Simulation summary

Zn2ZrO4 (space group C2/m) / HSE06 / calculated band-gap energy: 4.69 eV
scandium aluminum nitride (ScAl2N3) (space group P3m1, #156), P = 8 GPa / PBEsol / calculated band-gap energy: 2.87 eV
Ca2YCu3 intermetallic (space group P4/mmm, #123), constrained to the Ca2YZn3 lattice / HISS / calculated band-gap energy: 0.00 eV
NaLiTeO4 (space group I-4, #82) / r2SCAN / calculated band-gap energy: 3.50 eV
MgPtRhIn intermetallic (space group F-43m, #216) / WC / calculated band-gap energy: 0.00 eV
Al7P2Sb5 (space group R3m, #160), constrained to the Ga7P2Sb5 lattice / HISS+SOC / calculated band-gap energy: 1.03 eV
Mn2CoAl intermetallic (space group F-43m, #216), +1% [001] uniaxial strain, lateral dimensions fixed / HSE06 / calculated band-gap energy: 0.00 eV
ordered In0.75Al0.25Sb (space group P-4m2, #115) / LDA (VWN) / calculated band-gap energy: 0.00 eV
yttrium hafnium niobium oxide (YHfNbO6) (space group P-31c, #163) / DD-RSH-CAM / calculated band-gap energy: 6.54 eV
scandium hafnium oxide (Sc2Hf2O7) (space group C2/m, #12) / HSE06 / calculated band-gap energy: 6.09 eV
silver aluminum oxide (AgAlO2) (space group Pna21, #33), +2.4% shear deformation between [001] and [010] / HSE06 / calculated band-gap energy: 2.39 eV [experiment: unstrained AgAlO2 (Pna21): band gap 2.95 eV (powder)]
NbPtCu4 (space group F-43m), +1.6% biaxial strain in the (110) plane / LDA / calculated band-gap energy: 0.00 eV